When β-BiI [C2/m] is calculated with PBE+D3(BJ), the volume is 39.4 Å³/atom. Measurements on it find a volume of 39.78 Å³/atom (diffraction).

When MoReS$_{3}$Se [#156] (ε$_{biax}$ = +3% in the (0001) plane) is calculated with r²SCAN, the density of states within about 0.2 eV of the Fermi level is 0.576 states/eV per atom.

When In3GaSe4 [P3m1] is calculated with r2SCAN+D3(BJ), the hole mass (harmonic mean over directions) is 0.196 m_e.

We ran r²SCAN on ordered W$_{0.5}$Mo$_{0.5}$N [#194] (remark: doubtful: it includes the strain energy of another functional's geometry) and found that its formation energy is -0.37 eV/atom.

When LiV$_{4}$Cr$_{3}$O$_{12}$ [#1] is calculated with PBE+U, the volume is 10.5 Å³/atom.

When ordered RbCl$_{0.8}$I$_{0.2}$ [#123] (under an applied pressure of 1.5 GPa) is calculated with SCAN, the computed smallest direct gap is 4.674 eV.

We ran LDA on IrCuAl$_{6}$ [#187] and found that its lattice constant a is 4.278 Å, its lattice constant c is 7.554 Å, its density is 5.792 g/cm³ and its mean distance to the nearest neighbour is 2.470 Å.

We ran GGA-PBE on ZrGe3O8 [C222] (on the lattice of ZrTi3O8) and found that its mean electron effective mass is 0.36 m_e.

When Mg$_{2}$Cd$_{2}$SeTe$_{3}$ [#38] is calculated with PET-MAD-S 1.6 (machine-learned potential), the bulk modulus is 39 GPa.

When TaMoS$_{3}$Se [#156] is calculated with PBE+D3(BJ), the density of states within about 0.2 eV of the Fermi level is 0.412 states/eV per atom.

We ran LDA on FeNi [#166] (cell parameters taken from FePd) and found that its computed band gap is 0.00 eV.

When ordered WGe$_{0.5}$Si$_{1.5}$ [#10] is calculated with PET-OMat-S (machine-learned potential), the lowest optical phonon at the zone centre (negative if imaginary) is 123.3 cm⁻¹.